DFT results

Crystal, Space group, System, Method, Remark, Result, expt.
BaCaMgTe3 (barium calcium magnesium telluride), #62, -, r²SCAN, -, bulk modulus 25 GPa, -
Ga2Al3BiSb3As, P1, -, r²SCAN, -, shear modulus 34 GPa; Young's modulus 85 GPa, -
VB3 (vanadium boride), #12, spin-orbit: if heavy, anisotropic Eliashberg theory in r2SCAN, -, "superconducting temperature by anisotropic Eliashberg theory in r2SCAN, with any correction for spin-orbit coupling 0.0 K", -
Co3IrO6 (cobalt iridium oxide), #146, -, r²SCAN, -, density 8.50 g/cm³; energy above competing phases 126 meV/atom; cohesive energy 4.95 eV/atom, -
Zr4BeB7 (zirconium beryllium boride), #35, (110) surface, r²SCAN, -, surface energy 3.09 J/m², -
Fe-Zn-Ga compound Fe2ZnGa5, #84, -, r²SCAN, -, shear modulus 64 GPa; Young's modulus 156 GPa, -
InGa2Se4 (indium gallium selenide), #44, -, r2SCAN+rVV10, -, calculated least direct gap 1.82 eV, -
Ti2Ta2N5 (titanium tantalum nitride), #12, -, r²SCAN, -, shear modulus 179 GPa; Young's modulus 441 GPa, -
PbSb2O6-type CaSb2O6, -, -, r²SCAN, -, shear modulus 57 GPa; Young's modulus 147 GPa, -
Y14N9S5, R-3m, -, r²SCAN, -, energy above competing phases 2 meV/atom; states at Fermi level 0.20 per eV per atom, -
Sr-Au-Al compound SrAuAl3, #107, spin-orbit: if heavy, "the Boltzmann equation for a metal (on r2SCAN's electron-phonon coupling, with PBEsol's spin-orbit correction)", -, "phonon-limited resistivity at 300 K in r2SCAN, with any correction for spin-orbit coupling 13.78 μΩ cm; phonon-limited resistivity at 300 K along the best direction in r2SCAN, with any correction for spin-orbit coupling 13.25 μΩ cm; ratio of the highest to the lowest resistivity by direction in r2SCAN, with any correction for spin-orbit coupling 1.13; mean free path of electrons at 300 K in r2SCAN, with any correction for spin-orbit coupling 10.8 nm; Drude lifetime of the electrons at 300 K in r2SCAN, with any correction for spin-orbit coupling 12.7 fs; resistivity at 300 K of a square wire 8 nm wide in r2SCAN, with any correction for spin-orbit coupling 29.4 μΩ cm", -
YHf2Cu2, I4/mmm, -, r²SCAN, -, shear modulus 45 GPa; Young's modulus 117 GPa, -
alpha-ZnMoO4, -, -, HSE06, -, calculated least direct gap 5.17 eV, "optical gap 3.96 eV (roughly, as the cut-off of a 2 mm thickness, at an unstated temperature, by optical transmission, on a single crystal)"
TaCuSi, P4/nmm, (112) surface, r²SCAN, -, work function 4.51 eV, -
Bi2S3, R-3m, -, DD-r2SCANH with spin-orbit coupling, -, calculated band gap 0.75 eV, Bi2S3 (Pnma): band gap 1.3 eV (direct)
LiBiSe2 (lithium bismuth selenide), #227, element: Li, "a learned potential, harmonic, on a structure that the potential relaxed and DFT didn't", -, "lowest optical phonon at Γ (negative if imaginary) by a learned potential 30 cm⁻¹; highest phonon at Γ without the LO shift by a learned potential 232 cm⁻¹; lowest phonon among the waves that double the cell (negative if imaginary) by a learned potential 33 cm⁻¹; most imaginary phonon (negative, or 0 if there is none) by a learned potential 0 cm⁻¹; top of the phonon spectrum by a learned potential 267 cm⁻¹; mean phonon frequency by a learned potential 124 cm⁻¹", -
ordered Ga0.5Al0.5F3, #149, -, DD-r2SCANH with spin-orbit coupling, -, excess of the least direct gap over the band gap by DD-r2SCANH 0.06 eV, -
Ba3SiO5, #140, -, r²SCAN, -, volume 16.7 Å³ per atom, volume 16.62 Å³/atom (diffraction)
Sc4Ga4Ti7GeNb4Sb4O48, #8, -, "Meep, on r2SCAN with the gap of HSE06", -, wire-grid extinction ratio at 193 nm 47.4 dB, -
calcite-type TiBO3, #167, -, HSE06, -, calculated least direct gap 2.71 eV, -
GeSi8As7, #10, -, r²SCAN, -, volume 25.8 Å³ per atom, -
Ni3Sc12N12H2, Immm, -, "r2SCAN, with independent particles", -, film's extinction coefficient k at 193 nm 1.52; film's refractive index n at 193 nm 2.42, -
La2GeP2O2, P-4m2, -, r2SCANh, without LO-TO splitting, top optical phonon 481 cm⁻¹, -
ordered In0.2Al0.8N, #4, -, HSE06, -, energy of formation -1.18 eV per atom, -
GdTa3O6 (gadolinium tantalum oxide), #182, -, r²SCAN, the magnetic order is undecided, net moment 0.70 μB per atom, -
Sr6CaBi2F10 (strontium calcium bismuth fluoride), #139, -, r²SCAN, -, least plasma energy over polarisations 0.00 eV; ratio of the second-greatest to the greatest of the three principal plasma energies 1; share of sunlight that a flat surface absorbs 50 %; transmittance of daylight through a film 10 nm thick 99 %; plasmonic quality −ε1/ε2 at 633 nm 0.00; reflectance at 633 nm 61 %, -
Mo5IrB4 (molybdenum iridium boride), #83, -, r²SCAN, -, energy of formation -0.37 eV per atom, -
KFe2Te2 (potassium iron telluride), #65, -, r²SCAN, -, energy of formation -0.46 eV per atom, -
PbPt2S3 (lead platinum sulfide), #92, -, r²SCAN, -, shear modulus 15 GPa; Young's modulus 42 GPa, -
K7CaSc(CN2)6, #160, -, r²SCAN, -, energy of formation -0.75 eV per atom, -
Rb2TlBaBi4O12, #123, -, r2SCAN+rVV10, -, density 8.37 g/cm³; cohesive energy 3.94 eV/atom; states at Fermi level 0.121 per eV per atom, -
BeSnP2 (beryllium tin phosphide), #115, -, r²SCAN, -, net moment 0.00 μB per atom, -